DFT results

Formula	Symmetry	System	Theory	Remark	Largest on-site spin moment [Bohr magnetons]	experiment
MgCoO₂(100) slab	Pmn2₁	8.2 Å film	DFT-PBE	not the ground state	2.368	-
spinel Co₃O₄	-	-	DFT-PBE	-	2.239	ordered moment 3.26 μB (spinel, powder, for Co, 4.2 K, neutron diffraction)